Simulation summary

Sr2La2NiW2O12 (R-3m), under 5 GPa; PBEsol; highest spin moment of any atom: 1.511 μ_B; vs experiment: Sr2La2NiW2O12 (R-3) at ambient pressure: ordered moment = 1.84 μB (for Ni, 1.7 K, neutron powder diffraction)
C6H8O2 (C2/c), under 8 GPa; r2SCAN+D3(BJ); lowest Γ-point phonon frequency excluding acoustic modes (imaginary reported as negative): 76.22 cm⁻¹
BaPbTi2O6 (Pmm2), lattice fixed to that of BaPbSn2O6; r2SCAN; calculated minimum direct band gap: 2.329 eV
YOCl (R-3m); r2SCAN+rVV10; calculated band gap: 4.75 eV
CO2 (Pbcn), at 6 GPa; PBEsol+D3(BJ) (remark: doubtful); directionally averaged hole effective mass (harmonic mean): 2.171 m0
MgSn3O4 (I4mm); r2SCAN; calculated band gap: 1.60 eV
V9Mo4 (R-3m); PBEsol; mean atomic volume: 13.8 Å³ per atom
Fe7Co3PdNi3 (P4mm); SevenNet-0 (machine-learned potential); mean atomic volume: 11.6 Å³ per atom
C8H32N4O16P4 (I-4); HSE06+D3(BJ); mean atomic volume: 8.7 Å³ per atom
Mn6NiAs2 (P-62m); PBEsol+DMFT; largest persistent d-electron local moment in the paramagnet: 3.045 μ_B; maximum instantaneous local moment of a d shell: 3.318 μ_B
Al2Hf2O7 (C2/m); PBEsol; lowest Γ-point phonon frequency excluding acoustic modes (imaginary reported as negative): -107.6 cm⁻¹; average high-frequency dielectric constant: 3.918; polarization-averaged long-wavelength refractive index: 1.979
TlAgPtF6 (P312); DD-r2SCANH; calculated minimum direct band gap: 5.087 eV
MgSn5S6 (C2/m); LDA (remark: doubtful: it includes the strain energy of another functional's geometry); enthalpy of formation: -0.65 eV atom⁻¹
Zr4N5 (C2/m); MACE-MPA-0 (machine-learned potential); enthalpy of formation: -1.63 eV atom⁻¹
PdRuSi2 (P4mm); MACE-MPA-0 (machine-learned potential) (remark: without LO-TO splitting); highest-frequency Γ mode without LO–TO splitting: 362 cm⁻¹
In2AlPAs2 (Imm2); PET-OMat-S (machine-learned potential); Debye temperature from elastic constants: 287.0 K
Sc3TiSn2N2 (P3m1), (0001) biaxial strain, ε = +1.6%; PBEsol; mean atomic volume: 16.2 Å³ per atom
MgY2HfO6 (R3); SevenNet-l3i5 (machine-learned potential); enthalpy of formation: -3.35 eV atom⁻¹
BaSrSTe (R3m); HSE06; enthalpy of formation: -2.12 eV atom⁻¹
Li3N (Cmcm); HSE06; crystal density: 1.740 g/cc; average nearest-neighbour interatomic distance: 2.036 angstrom; a: 3.505 angstrom; length of lattice vector b: 6.074 angstrom; cell length c: 6.247 angstrom; shortest interatomic distance involving Li: 2.021 angstrom; vs experiment: Li3N (hexagonal, P6/mmm): density = 1.27 g/cm³ (298 K)
Ag3Mn3VSe8 (R-3m); r2SCAN; enthalpy of formation: -0.59 eV atom⁻¹
ordered NiGe0.5Si0.5 (P4/nmm), (001) biaxial strain, ε = +1.5%; PBEsol; average in-plane stress (tensile positive): 3.981 GPa
ordered Hf0.5Ti0.5Ag5 (I4/mmm); optB88-vdW; density of states within about 0.4 eV of the Fermi energy: 0.578 states/eV per atom
Fr2PdF5 (P4/mmm), (001) biaxial strain, ε = +0.5%; r2SCAN; out-of-plane strain normal to (001): -0.180 %